crystal  symmetry  case  method  remark  result  measured
NaCo₃O₂F₆  P2₁/c, monoclinic  -  PBE+U  -  net magnetic moment μ 0.0 Bohr magnetons per atom  -
ordered AlP$_{0.2}$Sb$_{0.8}$  R3m, No. 160  -  r²SCAN+rVV10  -  m$_h$* (harmonic average over directions) 0.229 m_e  -
SiO$_2$  C2/m, No. 12  -  r²SCAN+rVV10  -  average electron effective mass 0.67 m_e  SiO2 (amorphous): electron mass = 0.5 m_e (film, tunnelling effective mass, thermally grown thin oxide, Fowler-Nordheim tunnelling)
ordered Ge$_{0.25}$Sn$_{0.75}$S$_{1.75}$Te$_{0.25}$  P3m1, No. 156  -  PET-MAD-S 1.6 (machine-learned potential)  doubtful: it includes the strain energy of another functional's geometry  ΔH$_f$ -0.4 eV per atom  -
Li2Si3O7  Pbcm  -  HSE06  -  computed direct band gap 7.245 eV  -
scheelite-type YVO$_4$  -  -4.5% uniaxial deformation along [001]  PBEsol  -  energy relative to the unstrained structure 13.54 meV per atom; σ$_{uniaxial}$ (tensile > 0) -8.308 GPa  -
Sr2IrO4  I4/mmm  -  SevenNet-l3i5 (machine-learned potential)  -  bulk modulus 131 GPa  Sr2IrO4 (I41/acd): bulk modulus = 162 GPa (20 K, synchrotron powder XRD in a diamond anvil cell with helium)
NiVO$_4$  P2/c, No. 13  cell parameters taken from FeVO$_4$  HSE06  -  computed band gap 0.0 eV  -
La$_3$Au$_2$  R$\bar{3}$c, No. 167  -  HISS  -  computed band gap 0.0 eV  -
RuCo$_4$NiTi$_2$  R$\bar{3}$m, No. 166  -  r2SCAN  doubtful  computed band gap 0.0 eV  -
PNbO$_4$  C2/c, No. 15  -  r2SCAN  -  crystal density 3.603 g/cc; mean nearest-neighbour distance 1.723 Å; unit cell dimension a 8.212 Å; cell parameter along the b axis 9.177 Å; lattice parameter c 5.024 Å; conventional unit cell angle β 113.8 °  -
L21 MnCo$_2$Ge  -  biaxially strained by +1.6% in the (001) plane  PET-OMat-S (machine-learned potential)  -  average volume per atom 12 Å³ per atom  -
Cr$_3$GaC$_2$  P6$_3$/mmc, No. 194  -  GAM  -  electronic density of states near the Fermi level (within about 0.4 eV) 0.773 states/eV per atom; near-E$_F$ spin polarization 55.20 %; maximum site-projected spin moment 1.869 μB  -
GeSSe  I2$_1$2$_1$2$_1$, No. 24  -  PBEsol  -  average volume per atom 25 Å³ per atom  -
C3H7NO2S  P212121  -  HSE06+D3(BJ)  doubtful  m$_h$* (harmonic average over directions) 8.908 m_e  -
Mg$_6$Ag$_2$Ga  P$\bar{3}$m1, No. 164  -  PET-MAD-S 1.6 (machine-learned potential)  without LO-TO splitting  highest phonon wavenumber at q = 0 (without LO–TO splitting) 288 cm⁻¹  -